Calculated properties

When the (001) face of BC8 carbon (8.9 Å film, hydrogen-capped) is calculated with HSE06@PBE, the IP is 4.00 eV.

We ran PBEsol on a sheet of In6Te3Se2S (remark: doubtful) and found that its IP is 5.57 eV.

When a sheet of ordered W0.5Mo0.5O3 in Pm (1 layer) is calculated with optB86b-vdW (remark: doubtful), the IP is 8.87 eV.

We ran rev-vdW-DF2 on a sheet of orthorhombic germanium monosulfide in Pnma (1 layer) and found that its IP is 5.13 eV. As measured, GeS (orthorhombic layered, Pnma) has an ionisation energy of 5.74 eV (XPS).

When the (110) face of zinc blende ZnO (8.0 Å film) is calculated with PBEsol, the IP is 5.99 eV. When ZnO (P63mc) is measured, the ionisation energy is 7.3 eV (n-type, depends on adsorbed gases).

When the (110) face of SrCaSbI in P4/mmm (16.5 Å film) is calculated with r2SCAN+D3(BJ), the IP is 3.55 eV.

We ran PBE+D3 on the (0001) face of ordered Si0.5Sn0.5 in R-3m (6.9 Å film, hydrogen-capped) and found that its IP is 4.57 eV.

When a (110) film of zinc selenide (about 8 Å thick) is calculated with revPBE, the IP is 5.59 eV.

We ran PBEsol on the (100) face of Mg6SiSnGe in Imm2 (9.2 Å film) and found that its IP is 3.83 eV.

We ran r²SCAN on the (110) face of titanium disulfide in I-42d (9.6 Å film) (remark: doubtful: the cells may differ in a second way, such as a distortion that only some of them made, so their differences needn't come from the stated change) and found that its IP is 6.73 eV.

We ran HSEsol on a neutral vacancy on the W sublattice (V_W) in a sheet of tungsten disulfide (under +1.2% of biaxial strain in its plane, 36-atom cell) and found that its IP is 6.14 eV.

We ran PBE on the (001) face of clausthalite (lead selenide) (9.3 Å film) and found that its IP is 4.53 eV.